Calculated properties

Crystal; Space group; Case; Functional; Remark; Result; lab value
WMoSe4; Pmmn; sheet, 1 layer; r2SCAN+rVV10; -; IP 5.42 eV; -
monoclinic ordered Sn0.75Ge0.25; C2/c, monoclinic; (001) surface plane, thickness t = 6.0 Å; MACE-MPA-0 (machine-learned potential); -; surface energy σ 0.38 J m⁻²; -
Ga4N3As; Pmm2; -; DFT (PBE); -; DOS within ~0.4 eV of EF 0.076 states/eV per atom; -
monoclinic Al4GeO8; C2/m, monoclinic; (001) surface plane, thickness t = 22.7 Å; rigid-ion Morse (force field); -; surface energy σ 2.42 J m⁻²; -
rock-salt EuO; -; -; DFT (LDA); doubtful; "DOS within ~0.2 eV of EF 0.227 states/eV per atom; spin polarisation near the Fermi level 87.51 %"; -
orthorhombic MnP; -; (001) surface plane, thickness t = 11.7 Å; MS2; -; electron work function 4.97 eV; -
monoclinic In3PAsSb; Cm, monoclinic; -; vdW-DF; -; V/N 32.6 Å³ per atom; -
cubic NaH; Fm-3m, cubic; -; DFT (PBEsol); -; bulk elastic modulus 24 GPa; bulk modulus = 19.4 GPa (powder, high-pressure X-ray diffraction)
TaNbN2; Imm2; (100) surface, 7.3 Å film; PET-OMat-S (machine-learned potential); -; surface energy σ 2.71 J m⁻²; -
orthorhombic ordered W0.75Mo0.25O2; Imm2, orthorhombic; -; PET-MAD-S 1.6+D3(BJ) (machine-learned potential); -; "polycrystalline shear modulus in the Voigt-Reuss-Hill approximation 59.53 GPa; Young's modulus E in the Hill approximation 147.9 GPa; maximum zone-centre phonon frequency ω_max of the modelled cell 747.6 cm⁻¹; Hill-averaged Poisson ratio 0.242"; -
Te; -; (100) surface slab, ~11 Å thick, outermost Te replaced by S; DFT (PBEsol); -; DOS within ~0.2 eV of EF 0.587 states/eV per atom; -
trigonal Al3NPAs; P3m1, trigonal; (11-20) surface plane, thickness t = 3.7 Å; PET-OMAD-S+D3(BJ) (machine-learned potential); -; surface energy σ 0.62 J m⁻²; -
tetragonal ordered Li2Se0.5S0.5; P4/mmm, tetragonal; -; hybrid DFT (HSE06); -; calculated Eg 3.87 eV; -
zinc-blende Si0.5Ge0.5; -; -; vdW-DF-cx; -; formation energy 0.03 eV atom⁻¹; -
2H-WSSe; P63mc; sheet, 2 layers; rSCAN; -; calculated direct gap Eg,dir 1.274 eV; WSSe (alloy, P63/mmc): optical gap = 1.77 eV (1 layer, micro-photoluminescence peak)
NbVO5; Cm; (010) surface, 3.7 Å film; HSE03; -; E_vac − E_CBM 4.26 eV; -
Cd; -; (111) surface slab, ~13 Å thick, outermost Cd replaced by Ge; PW91; doubtful; DOS within ~0.2 eV of EF 0.346 states/eV per atom; -
211 MAX phase Ti2AlC; -; neutral Ti vacancy, 32-atom supercell, referenced to the pure elements; PET-MAD-S 1.6 (machine-learned potential); -; E_f 5.10 eV; -
monoclinic SnGeSi10; Cm, monoclinic; neutral Si vacancy (site 2 of 10), 36-atom supercell, referenced to the pure elements; DFT (PBEsol); -; E_f 1.45 eV; -
monoclinic CoNiGeSi; P2_1/m, monoclinic; (010) surface plane, thickness t = 9.7 Å; RPBE; -; DOS within ~0.2 eV of EF 0.495 states/eV per atom; -
trigonal TaWN2; P3m1, trigonal; (11-20) surface plane, thickness t = 4.5 Å; DFT (PBEsol); -; surface energy σ 1.59 J m⁻²; -
rhombohedral NiO8ICl; R3, rhombohedral; -; DFT (LDA); -; maximum atom-resolved spin moment 1.530 μB; -
trigonal Ge5C; P3m1, trigonal; neutral He at an interstitial site, germanium-rich, 24 atoms/cell; PET-MAD-S 1.6 (machine-learned potential); -; E_f 0.89 eV; -
monoclinic Al12P9SbAs2; Cm, monoclinic; -; DFT (PBE); -; calculated Eg 0.97 eV; -